CdF2 (P42/mnm) (+1.2% biaxial strain in the (001) plane) was studied in PET-MAD-S 1.6 (machine-learned potential), where its volume equals 15.4 Å³ per atom. Measurements on unstrained CdF2 (Fm-3m) find a volume of 13.03 Å³/atom (diffraction).

BaY2MnO5 (Immm, No. 71) ([100] axis strained uniaxially by +0.8%) was studied in PET-OMat-S (machine-learned potential), where its volume equals 14.8 Å³ per atom.

Within GGA-PBE, TaMoC2 (Imm2, No. 44) is found to have a volume of 10.9 Å³ per atom.

LiC12 (P6/mmm) was studied in GFN1-xTB (tight binding), where its volume equals 8.5 Å³ per atom.

Within GGA-PBE, B82 Ni2In (under 12 GPa pressure) is found to have a volume of 13.1 Å³ per atom. When Ni2In (P63/mmc) at ambient pressure is measured, the volume is 13.56 Å³/atom (diffraction).

tin diselenide (Fd-3m, No. 227) was studied in GGA-PBEsol, where its volume equals 26.3 Å³ per atom. In the lab, SnSe2 (P-3m1) shows a volume of 25.73 Å³/atom (diffraction).

colquiriite LiCAF (-1% biaxial strain parallel to (0001)) was studied in PET-OMAD-S (machine-learned potential), where its volume equals 11.5 Å³ per atom. Measurements on unstrained LiCaAlF6 (P-31c) find a volume of 11.63 Å³/atom (diffraction).

wurtzite aluminum phosphide (P63mc, No. 186) was studied in r2SCAN+D4, where its volume equals 20.4 Å³ per atom.